DFT results

compound; space group; functional; remark; result; experimental value
Os; P63/mmc; PBE; -; "a 2.754 Å; lattice constant c 4.346 Å"; a = 2.734, c = 4.32 Å (powder X-ray diffraction)
L12 ScAl3; Pm-3m; BEEF-vdW; -; average volume per atom 17 Å³/atom; -
CoSn-type RhPb; -; r2SCAN0; -; average volume per atom 20 Å³/atom; volume = 20.61 Å³/atom (diffraction)
GGG (GGG); -; PBE; -; average volume per atom 12 Å³/atom; volume = 11.87 Å³/atom (diffraction)
delta-titanium(III) nitride; -; PBEsol; -; "G_iso 202 GPa; Young's modulus of a randomly oriented polycrystal 497 GPa; ν (polycrystalline) 0.226; elastic constant C11 648 GPa; elastic constant C12 129 GPa; elastic constant C13 129 GPa"; shear modulus = 192 GPa (cubic), Young's modulus = 440 GPa, Poisson's ratio = 0.25, C11 = 631 GPa (cubic), C12 = 165 GPa (cubic)
rock salt cerium monosulfide; -; AM05; -; site-resolved spin magnetic moment of Ce 0.00 Bohr magnetons; ordered moment = 0.57 μB (cubic, for Ce, 4.2 K)
diaspore (aluminium oxide hydroxide); Pnma; revTPSS; -; "a 9.455 Å; b 2.855 Å; lattice constant c 4.437 Å"; a = 9.425, b = 2.845, c = 4.401 Å (diffraction, on the paper's own axes)
zinc-blende CdTe; F-43m; BLYP; without LO-TO splitting; highest optical phonon frequency at Γ 118 cm^-1; highest zone-centre phonon = 141 cm⁻¹ (Raman scattering)
heptachromium tricarbide (Cr7C3); Pnma; OFR2; -; magnetic moment 0.0 μ_B/atom; -
CaC2-type gadolinium dicarbide; -; optB88-vdW; -; site-resolved spin magnetic moment of Gd 6.81 Bohr magnetons; -
A15 trimolybdenum silicide; Pm-3n; MS2; -; formation energy -0.3 eV/atom; formation enthalpy = -125.2 kJ/mol, or -0.3244 eV/atom (single crystal, 298 K)
BaMn2Sb2; I4/mmm; B3LYP; -; calculated minimum direct band gap 1.75 eV; band gap = 0.41 eV (tetragonal ThCr2Si2-type, four-probe electrical resistivity)